First-principles data

Formula & Space group & System & Theory & Result & measured \\
\hline
beta-NiZn & Pm-3m & - & PBE & a 2.887 Å; calculated density 8.564 g/cm3; mean NN distance 2.500 Å; shortest center-to-vertex distance in the Ni coordination polyhedron 2.500 Å; longest Ni bond length in the first coordination shell 2.500 Å & a = 2.908 Å (β, B2) \\
tetragonal ordered Sn$_{0.25}$Si$_{0.25}$Ge$_{0.5}$ & I$\bar{4}$2d, No. 122 & +1.5% (001) biaxial strain & PBEsol & a 5.911 Å; length of lattice vector c 11.41 Å; calculated density 4.868 g/cm3; mean NN distance 2.477 Å; shortest center-to-vertex distance in the Sn coordination polyhedron 2.651 Å; longest Sn bond length in the first coordination shell 2.651 Å & - \\
Co3GeSnS2 & R-3m & -1% biaxial strain in the (0001) plane & PBEsol & a 5.064 Å; length of lattice vector c 13.07 Å; calculated density 7.420 g/cm3; mean NN distance 2.267 Å; shortest center-to-vertex distance in the Co coordination polyhedron 2.143 Å; longest Co bond length in the first coordination shell 2.143 Å & - \\
trigonal Ga$_2$AlAs$_3$ & P3m1, No. 156 & - & PBEsol & a 4.023 Å; length of lattice vector c 9.849 Å; calculated density 4.706 g/cm3; mean NN distance 2.461 Å; shortest center-to-vertex distance in the Ga coordination polyhedron 2.461 Å; longest Ga bond length in the first coordination shell 2.469 Å & - \\
monoclinic ordered Sc$_{0.75}$In$_{0.25}$N & C2/m, No. 12 & -2% (001) biaxial strain & PBE & a 10.47 Å; unit cell dimension b 3.174 Å; length of lattice vector c 5.657 Å; calculated density 5.472 g/cm3; mean NN distance 2.222 Å; shortest center-to-vertex distance in the N coordination polyhedron 2.199 Å & - \\
rhombohedral Zr$_6$NbN$_7$ & R$\bar{3}$m, No. 166 & -1.5% (0001) biaxial strain & PBEsol & a 3.154 Å; length of lattice vector c 55.53 Å; calculated density 7.686 g/cm3; mean NN distance 2.246 Å; shortest center-to-vertex distance in the Nb coordination polyhedron 2.210 Å; longest Nb bond length in the first coordination shell 2.210 Å & - \\
chalcopyrite magnesium silicon nitride & I$\bar{4}$2d, No. 122 & under uniaxial strain of -1.5% in the [110] direction & PBE & a 4.584 Å; length of lattice vector c 8.180 Å; calculated density 3.107 g/cm3; mean NN distance 1.844 Å; shortest center-to-vertex distance in the N coordination polyhedron 1.760 Å; longest N bond length in the first coordination shell 1.762 Å & unstrained MgSiN2 (Pna21): density 3140 kg/m³ (ceramic, 300 K) \\
rhombohedral ordered Sn$_{0.2}$Si$_{0.8}$C & R3m, No. 160 & - & PBEsol & a 3.173 Å; length of lattice vector c 39.21 Å; calculated density 4.241 g/cm3; mean NN distance 1.902 Å & - \\
rhombohedral trinickel tellurate & R3, No. 146 & +1% (0001) biaxial strain & PBEsol & a 5.119 Å; length of lattice vector c 13.60 Å; calculated density 6.452 g/cm3; mean NN distance 1.996 Å; shortest center-to-vertex distance in the Ni coordination polyhedron 2.005 Å; longest Ni bond length in the first coordination shell 2.127 Å & unstrained Ni3TeO6 (R3): a = 5.103, c = 13.755 Å (diffraction) \\
D022 VNi$_3$ & - & under uniaxial strain of -0.5% in the [001] direction & PBEsol & a 3.486 Å; length of lattice vector c 7.075 Å; calculated density 8.771 g/cm3; mean NN distance 2.465 Å; shortest center-to-vertex distance in the Ni coordination polyhedron 2.465 Å; longest Ni bond length in the first coordination shell 2.483 Å & unstrained VNi3 (TiAl3 type (DO22), I4/mmm): a = 3.55 Å \\
CoAl4 & I4/m & -0.8% uniaxial strain along [001] & PBEsol & a 6.084 Å; length of lattice vector c 3.741 Å; calculated density 4.002 g/cm3; mean NN distance 2.639 Å; shortest center-to-vertex distance in the Al coordination polyhedron 2.632 Å; longest Al bond length in the first coordination shell 2.807 Å & - \\
rhombohedral CaAl$_2$HfO$_6$ & R32, No. 155 & at 2.5 GPa & r2SCAN & a 5.178 Å; length of lattice vector c 12.45 Å; calculated density 6.350 g/cm3; mean NN distance 1.922 Å; shortest center-to-vertex distance in the O coordination polyhedron 1.841 Å; longest O bond length in the first coordination shell 2.030 Å & - \\
orthorhombic Te$_2$MoO$_9$ & Cmmm, No. 65 & - & PBE & a 7.319 Å; unit cell dimension b 12.83 Å; length of lattice vector c 3.823 Å; calculated density 4.581 g/cm3; mean NN distance 1.915 Å & - \\
CsO3Cl & R3m & -0.75% biaxial strain in the (11-20) plane & PBE & a 6.455 Å; length of lattice vector c 8.817 Å; calculated density 3.366 g/cm3; mean NN distance 1.863 Å; shortest center-to-vertex distance in the Cl coordination polyhedron 1.510 Å; longest Cl bond length in the first coordination shell 1.510 Å & unstrained CsO3Cl (R3m): a = 6.424, c = 8.254 Å, density 3.568 g/cm³ \\
orthorhombic LaPt$_2$GeSi & Pmm2, No. 25 & +3% (100) biaxial strain & PBEsol & a 4.197 Å; unit cell dimension b 4.453 Å; length of lattice vector c 10.21 Å; calculated density 10.96 g/cm3; mean NN distance 2.637 Å; shortest center-to-vertex distance in the Si coordination polyhedron 2.455 Å & - \\
tetragonal ErMn$_9$Cd$_2$ & P4/mbm, No. 127 & - & PBE & a 8.433 Å; length of lattice vector c 5.017 Å & - \\